PBEsol gives a freestanding sheet of BiSbSe₃ (under +1.5% of biaxial strain in its plane) a valence band maximum below the vacuum level of 5.76 eV.

rSCAN predicts that the CsLiS(112̄0) surface [#194] (8.5 Å film) has a valence band maximum below the vacuum level of 3.85 eV.

PBEsol predicts that the HfGeO₄(100) surface [#65] (6.5 Å film) has a valence band maximum below the vacuum level of 8.09 eV.

PBE predicts that the (11-20) surface of Pb2CGe [R3m] (4.0 Å film) has a valence band maximum below the vacuum level of 4.42 eV.

PBE predicts that the (001) surface of RbF [Fm-3m] (5.5 Å film) has a valence band maximum below the vacuum level of 5.57 eV.

PBEsol gives a freestanding sheet of Ga₆Te₂SeS₃ a valence band maximum below the vacuum level of 5.71 eV.

revPBE gives the ScInN₂(110) surface [#123] (9.1 Å film) a valence band maximum below the vacuum level of 3.72 eV.

PBE+D3(BJ) gives the (11-20) surface of Ga3Al2As3Sb2 [R3m] (8.3 Å film) a valence band maximum below the vacuum level of 4.78 eV.

LDA predicts that the wurtzite ZnTe(112̄0) surface [#186] (8.7 Å film) has a valence band maximum below the vacuum level of 5.61 eV. Experimentally, ZnTe (F-43m) has an ionisation energy of 5.79 eV.

PBEsol gives the CdHgTe₂(112̄0) surface [#156] (4.6 Å film) a valence band maximum below the vacuum level of 5.37 eV.

optB88-vdW predicts that a freestanding sheet of 2H-SnS₂ [#164] (1 layer) has a valence band maximum below the vacuum level of 7.01 eV. In experiments on SnS2 (P-3m1), the ionisation energy is 6.44 eV (single crystal, 300 K, slight surface contamination, possible band bending, XPS).

HSE06 gives the AgAlSSe(010) surface [#9] (4.1 Å film) a valence band maximum below the vacuum level of 6.78 eV.

HSE06@PBE predicts that the BaCd₂P₂(112̄0) surface [#164] (6.7 Å film) has a valence band maximum below the vacuum level of 4.20 eV.

PBEsol predicts that the wurtzite ZnO(101̄0) surface [#186] (11.2 Å film) has a valence band maximum below the vacuum level of 5.85 eV. Measurements on it find an ionisation energy of 7.82 eV ((10-10) face).

PBE+D3(BJ) gives V_Ge[0] in a sheet of GeS₂ (36-atom cell) a valence band maximum below the vacuum level of 5.84 eV.

PBEsol gives the (110) surface of LaSO [Cmce] (8.0 Å film) a valence band maximum below the vacuum level of 3.65 eV.